Simulation summary

Compound & Space group & Case & Theory & Result & measured \\
\hline
LaNiBC(001) slab & #129 & - & RPBE & adsorption energy of H by RPBE -0.28 eV & - \\
LaMo3B3 & Pm-3n & - & r²SCAN & magnetic moment 0.0 μB per atom & - \\
Ce$_{2}$In & #194 & - & r2SCAN+rVV10 & largest atomic moment 1.38 μB & - \\
InGeSbO6 & P312 & - & r²SCAN & volume 11 Å³ per atom & - \\
CaPaRu$_{2}$(311) slab & #225 & another cut of the same face & r²SCAN & surface energy 1.0 J/m² & - \\
carbon-substituted h-BN (B sites (-2,0), (0,0) and N sites (-1,-1), (0,-1)) & - & - & r2SCAN Berry phase and orbital centroids & Stark dipole 21.0 D & - \\
Cu$_{3}$MgScSe$_{4}$ & #215 & - & r²SCAN & electronic permittivity by r2SCAN 6.70 & - \\
Np$_{2}$NiB$_{2}$N$_{2}$ & #115 & - & r²SCAN & formation energy -0.9 eV per atom & - \\
YBiO$_{2}$Br$_{2}$ & #11 & - & PBEsol & magnetic moment 0.0 μB per atom & - \\
rock salt BaSe & - & - & r²SCAN & formation energy -2.4 eV per atom & formation enthalpy = -89 kcal/mol, or -1.93 eV/atom (298.15 K) \\
H–Si(NH)–O–Si–CN surface dimer (ε = +0.5%) & - & - & VASP (PBE, initial state) & N 1s shift -0.31 eV; Si 2p shift of the left atom 0.11 eV & - \\
Ge$_{3}$S$_{4}$F$_{4}$ & #81 & - & r2SCAN+rVV10 & calculated band gap 3.1 eV & - \\
Cu$_{3}$Re/Os(0001) under −1.5% strain at 25 °C and 10000 Pa & - & - & VASP (RPBE) & lowest exchange energy with the second layer -0.38 eV; barrier of O + H 1.40 eV; barrier of OH + H 1.32 eV; log10 of the cleaning time in seconds 9.72 & - \\
negatively charged NV defect in cubic SiC with germanium in the cap position, a strain of (+1%, +1%, 0%) and isotopic abundances of 1.8% carbon-13 and 1.6% silicon-29 & - & - & r2SCAN hyperfine tensors in a cluster-correlation expansion & Ramsey time T2* 0.998 µs; Hahn-echo time T2 1.85 ms & - \\
B$_{2}$AsP & #160 & - & r2SCAN+rVV10 & formation energy -0.3 eV per atom & - \\
Tb$_{2}$ThNi$_{2}$ & #12 & - & r²SCAN & density 9.50 g/cm³; energy above competing phases 11 meV/atom; states at Fermi level 0.74 per eV per atom & - \\
Ni3B12S8 & R-3m & - & r²SCAN & shear modulus 68 GPa; Young's modulus 172 GPa & - \\
GaAs: GaAs with 2 N and 1 O added, and 1 As removed, in charge state +1, structure e61f5b & - & - & r²SCAN & energy from the start -0.56 eV & - \\
BiCd2O2(PO4) & Pna21 & - & r²SCAN & density 6.67 g/cm³; energy above competing phases -19 meV/atom; cohesive energy 4.29 eV/atom & - \\
YHS & #198 & - & r2SCAN+D4 & volume 18 Å³ per atom & - \\
AgZn$_{2}$InTe$_{4}$ & #121 & hydrogen in an interstitial position & r2SCAN, against HSE06's band edges & defect's donor level, below the conduction-band bottom 0.52 eV; defect's acceptor level, above the valence-band top 0.95 eV; defect's deepest level, from the nearer band edge 0.52 eV & - \\
GaIn$_{3}$P$_{4}$ film of thickness 1.4 µm and doping density 2.2 × 10^16 cm^-3 & - & - & VASP (PBE) & breakdown voltage 48.7 V; log10 of the tunnelling current at breakdown 0.353 A/cm²; electrons' ionisation threshold 2.72 eV; electrons' drift velocity at breakdown 0.576 10⁷ cm/s; field at which holes ionise 10⁴ times per cm 0.387 MV/cm & - \\
Cr2N & P-31m & - & r²SCAN & volume 10 Å³ per atom & volume = 9.97 Å³/atom (diffraction) \\
InSbO$_{4}$ & #14 & - & G0W0@r2SCAN & calculated band gap by G0W0 3.27 eV & - \\